rhombohedral ZrV2CrC4 [R3m, #160] (cell parameters taken from ZrNb2CrC4) was studied in PBEsol+DMFT, where its largest screened d-shell local moment in the paramagnetic phase equals 1.730 Bohr magnetons and its maximum equal-time d-shell moment equals 2.481 Bohr magnetons.
monoclinic RhZn2Ga [P21/m, #11] ((001) in-plane biaxial strain of -1%) was studied in PET-MAD-S 1.6 (machine-learned potential), where its average volume per atom equals 13.8 Å^3/atom.
Within GW (G0W0@r2SCAN), tetragonal Sn3Ge3Se5Te [P4mm, #99] is found to have a calculated band gap of 0.33 eV.
ZrCoGe2 [P4/nmm] was studied in SCAN+rVV10, where its average volume per atom equals 15.7 Å^3/atom.
triclinic BaPb [P-1, #2] was studied in DFT (PBEsol) (remark: doubtful: it relaxed to a cell whose proportions differ from the given one's by over 8%), where its DOS near E_F (about ±0.2 eV) equals 0.466 states/eV per atom, its Hill shear modulus equals 17.09 GPa, its isotropic Young's modulus in the Voigt–Reuss–Hill (VRH) scheme equals 42.60 GPa, its ν (Hill average) equals 0.246, its isotropic aggregate V_P equals 2.542 km/s and its polycrystalline transverse sound velocity equals 1.474 km/s.
Within DFT (PBEsol), cubic TaCo2 [Fd-3m, #227] (under an applied pressure of 6 GPa) is found to have an average volume per atom of 12.0 Å^3/atom. Measurements on TaCo2 (Fd-3m) at ambient pressure find a volume of 12.59 Å³/atom (diffraction).
Within rVV10, orthorhombic CClN [Pmmn, #59] (under an applied pressure of 4.5 GPa) is found to have a lowest Γ-point phonon frequency excluding acoustic modes (imaginary reported as negative) of 106.2 cm-1.
Ga2Al3AsSb4 [Cm] was studied in PET-OMat-S (machine-learned potential), where its average volume per atom equals 28.8 Å^3/atom.
Within DFT (r2SCAN), hedenbergite (CaFeSi2O6) (alternating spin-up and spin-down (001) planes) is found to have a theoretical density of 3.656 g/cm^3 and an average nearest-neighbor distance of 1.735 Å. As measured, CaFeSi2O6 (hedenbergite, monoclinic, C2/c) has a density of 3.62 g/cm³.
orthorhombic GaBNAs [Cmm2, #35] was studied in HSE06+D3(BJ), where its calculated band gap equals 1.01 eV.
Sr2Ir2GeSi [P4mm] was studied in DFT (r2SCAN), where its theoretical density equals 7.324 g/cm^3, its average nearest-neighbor distance equals 2.684 Å, its a-axis lattice constant equals 4.133 Å, its c-axis lattice parameter equals 8.765 Å and its mean Ir-site bond distance (CN = 4) equals 2.435 Å.
Ba2ZnSeO6 [Fm-3m] (+1.2% uniaxial strain along [001]) was studied in DFT (r2SCAN), where its average volume per atom equals 12.7 Å^3/atom.
cubic Zr3AlC [Pm-3m, #221] ((001) in-plane biaxial strain of +1%) was studied in WC, where its DOS near E_F (about ±0.2 eV) equals 0.478 states/eV per atom.
orthorhombic Ga4AlAsP4 [Imm2, #44] was studied in DFT (PBEsol) (remark: doubtful), where its electron band mass equals 0.32 m_e.
Within MS0, Cd2Be3O5 [I-4m2] (remark: doubtful) is found to have a directionally averaged hole effective mass (harmonic mean) of 0.866 m_e.
In2Al5Sb6As [R3m] (-1.5% biaxial strain in the (0001) plane) was studied in PBEsol0, where its calculated minimum direct band gap equals 1.317 eV.
gamma-Cu3Sn (under an applied pressure of 4 GPa) was studied in DFT (r2SCAN), where its average volume per atom equals 13.7 Å^3/atom. As measured, Cu3Sn (Cmcm) at ambient pressure has a volume of 14.28 Å³/atom (293 K, diffraction).
orthorhombic Ru2AgCu3 [Amm2, #38] (uniaxial [001] strain of +3%) was studied in DFT (PBEsol), where its DOS near E_F (about ±0.2 eV) equals 1.122 states/eV per atom, its E(ε) − E(0) equals 5.201 meV per atom and its σ_uniaxial (tensile > 0) equals 3.921 GPa.
Within DFT (r2SCAN), tetragonal Cu2CdHfSe4 [I-42m, #121] (uniaxial [001] strain of +1%) is found to have an E(ε) − E(0) of 0.251 meV per atom and a σ_uniaxial (tensile > 0) of 0.355 GPa.
Within hybrid DFT (HSE06), ilmenite-type ZnGeO3 [R-3, #148] ((11-20) in-plane biaxial strain of -2.25%) is found to have a calculated minimum direct band gap of 4.691 eV and a median optical transition energy E_med of 12.52 eV.
PdFe2Te4 [C2/m] (spins parallel) was studied in SOGGA11, where its total magnetic moment per atom equals 0.27 μB/atom.
Within PBEsol+DMFT, cubic TiMn4In [F-43m, #216] is found to have a largest screened d-shell local moment in the paramagnetic phase of 3.028 Bohr magnetons and a maximum equal-time d-shell moment of 3.352 Bohr magnetons.
monoclinic GaBr2I [C2/m, #12] (under an applied pressure of 4 GPa) was studied in DFT (r2SCAN), where its calculated band gap equals 3.10 eV.
orthorhombic Nb3InC [Cmcm, #63] was studied in DFT (r2SCAN), where its DOS near E_F (about ±0.2 eV) equals 0.505 states/eV per atom.
Within DFT (PBEsol), Ti2PtNiCu2Al2 [P-4m2] is found to have a lowest Γ-point phonon frequency excluding acoustic modes (imaginary reported as negative) of 67.08 cm-1.
Within MACE-MPA-0 (machine-learned potential), tetragonal LaCu2Ga2 [P4/nmm, #129] is found to have a second-order elastic constant C44 of 35.29 GPa, a ν (Hill average) of 0.319, an isotropic aggregate V_P of 3.926 km/s, a polycrystalline transverse sound velocity of 2.023 km/s and a θ_D from elastic constants of 253.8 K.
Gd2Mn2O7 [C2/m] (-3.6% uniaxial strain along [100], other dimensions held) was studied in DFT (r2SCAN), where its total magnetic moment per atom equals 1.82 μB/atom.
orthorhombic TiSe5 [Cmcm, #63] ((010) in-plane biaxial strain of +2.4%) was studied in rev-vdW-DF2, where its E(ε) − E(0) equals 10.50 meV per atom and its mean in-plane stress σ_∥ (positive = tensile) equals 2.850 GPa.
Within SCAN+rVV10, cubic Mn4Rh4CuIr3Si4 [P-43m, #215] is found to have a DOS near E_F (about ±0.4 eV) of 0.306 states/eV per atom, a near-E_F spin polarization of 41.74 % and a max. atomic spin moment m_s of 3.799 Bohr magnetons.
monoclinic ZnYGaSe2Te2 [C2, #5] was studied in DFT (PBEsol), where its average volume per atom equals 28.2 Å^3/atom.
Within PBEsol+DMFT, NiAs-type VS is found to have a largest screened d-shell local moment in the paramagnetic phase of 0.499 Bohr magnetons, a maximum equal-time d-shell moment of 1.972 Bohr magnetons and a quasiparticle mass enhancement of 1.531.
Within hybrid DFT (HSE06), SnCu3O4 [Pmm2] is found to have a max. atomic spin moment m_s of 0.671 Bohr magnetons.